* barium copper sulfur fluoride (space group P4/nmm): r2SCAN+D4 formation energy from the elements -2.29 eV/atom
* La3CuGeSe7 (space group P63): SCAN formation energy from the elements -1.60 eV/atom
* Ti2GaN (space group P63/mmc): DFT (LDA) bulk elastic modulus 183 GPa; vs measured: bulk modulus = 189 GPa (anvil cell compression)
* CuHgO6Se2 (space group P21/c): HSE06+D3 computed E_g (direct) 3.83 eV
* B2CsNbO6 (space group Pmn21): r2SCAN0 mean atomic volume 14.6 Å³/atom; vs measured: volume = 14.58 Å³/atom (diffraction)
* B2 ruthenium aluminide (space group Pm-3m): r2SCAN+D4 magnetization M 0.00 Bohr magnetons per atom
* rock-salt iron(II) oxide: optB88-vdW (remark: in its own antiferromagnetic order) magnetization M 0.00 Bohr magnetons per atom
* alpha-Sn (space group Fd-3m): DFT-PBEsol (remark: the same as without the splitting, since it has no polar mode) ω_max(Γ) with LO-TO splitting 180 cm-1; vs measured: zone-centre LO phonon = 200 cm⁻¹ (298 K, semiconducting form)
* strontium hydroxide (space group Pnma): vdW-DF-cx mean atomic volume 11.4 Å³/atom
* alpha-sodium tetraborate: r2SCANh formation energy from the elements -2.55 eV/atom; vs measured: formation enthalpy = -3291 kJ/mol (triclinic, 298 K)
* chernovite (yttrium arsenate): r2SCAN0 computed E_g 7.56 eV
* rock-salt BaSe (space group Fm-3m): B3LYP computed E_g 3.36 eV; vs measured: band gap = 3.7 eV
* orthorhombic calcium zirconate: DFT-HSE06 computed E_g 5.68 eV
* P2S6Sn (space group R3): rVV10 mean atomic volume 23.1 Å³/atom
* rock-salt calcium telluride: vdW-DF-cx rigidity modulus μ of the isotropic aggregate 25.9 GPa, Young's modulus of a randomly oriented polycrystal 63.7 GPa, isotropic Poisson's ratio 0.232, c11 94.4 GPa, c12 12.2 GPa, c13 12.2 GPa
* URu2Si2 (space group I4/mmm): DFT-PBEsol (remark: the same as without the splitting, since it is a metal in PBEsol) ω_max(Γ) with LO-TO splitting 465 cm-1
* CuNb3O8 (space group P21/c): r2SCAN0 length of lattice vector a 7.520 Å, unit-cell parameter b 5.025 Å, c-axis lattice parameter 15.355 Å, lattice angle β 107.21 deg; vs measured: a = 7.536 Å (powder X-ray diffraction, on the paper's own axes)
* brucite magnesium hydroxide: revTPSS rigidity modulus μ of the isotropic aggregate 38.6 GPa, Young's modulus of a randomly oriented polycrystal 91.1 GPa, isotropic Poisson's ratio 0.180, c11 159 GPa, c12 45.8 GPa, c13 9.7 GPa; vs measured: shear modulus = 33.4 GPa (Brillouin elastic constants), C11 = 156.7 GPa (brucite, trigonal, single crystal, 300 K, Brillouin scattering), C12 = 44.4 GPa (brucite (CdI2-type, trigonal), single crystal, 300 K, Brillouin spectroscopy), C13 = 12 GPa (brucite, trigonal, single crystal, 300 K, Brillouin scattering)
* chalcopyrite copper aluminum diselenide, structure from r2SCAN relaxation: LC-ωPBE computed E_g 6.93 eV; vs measured: band gap = 2.65 eV
* tetragonal barium peroxide (space group I4/mmm): BLYP mean atomic volume 17.8 Å³/atom; vs measured: volume = 16.52 Å³/atom (diffraction)
* fcc silver: r2SCANh mean atomic volume 17.3 Å³/atom; vs measured: volume = 17.05 Å³/atom (293 K, diffraction)
* RbCaF3 (space group Pm-3m): rVV10 length of lattice vector a 4.466 Å; vs measured: a = 4.452 Å (cubic perovskite, X-ray powder diffraction)
* GdPd (space group Cmcm): DFT-r2SCAN spin moment at the Gd site 7.13 μB
* tungsten tetraboride (space group P63/mmc): r2SCAN+rVV10, corrected for spin-orbit coupling formation energy from the elements -0.24 eV/atom
* rock-salt YN (space group Fm-3m), on the r2SCAN structure: RPA energy of cohesion 6.44 eV/atom; vs measured: cohesive energy = 1197 kJ/mol (heats of formation)
* CeNi2Al3 (space group P6/mmm): DFT-HSE06 length of lattice vector a 5.347 Å, c-axis lattice parameter 4.010 Å; vs measured: a = 5.329, c = 4.052 Å (polycrystal, powder X-ray diffraction)
* Mg7Si4O14(OH)2 (space group C2): SCAN mean atomic volume 9.2 Å³/atom; vs measured: Mg7Si4O14(OH)2 (Pmma): volume = 9.28 Å³/atom (diffraction)
* BiTaO4 (space group Pnna): rev-vdW-DF2 formation energy from the elements -2.37 eV/atom
* NaYbP2S6 (space group P-1): r2SCANh spin moment at the Yb site 0.89 μB
* C49 zirconium disilicide: PBE+D3 length of lattice vector a 3.665 Å, unit-cell parameter b 14.530 Å, c-axis lattice parameter 3.644 Å; vs measured: a = 3.698, b = 14.761, c = 3.665 Å (X-ray powder diffraction, on the paper's own axes)
* NiAs-type nickel(II) sulfide: r2SCAN+D3 (remark: D3 may have made this false; in its own antiferromagnetic order) magnetization M 0.00 Bohr magnetons per atom
* eulytine (bismuth orthosilicate): r2SCANh bulk elastic modulus 65 GPa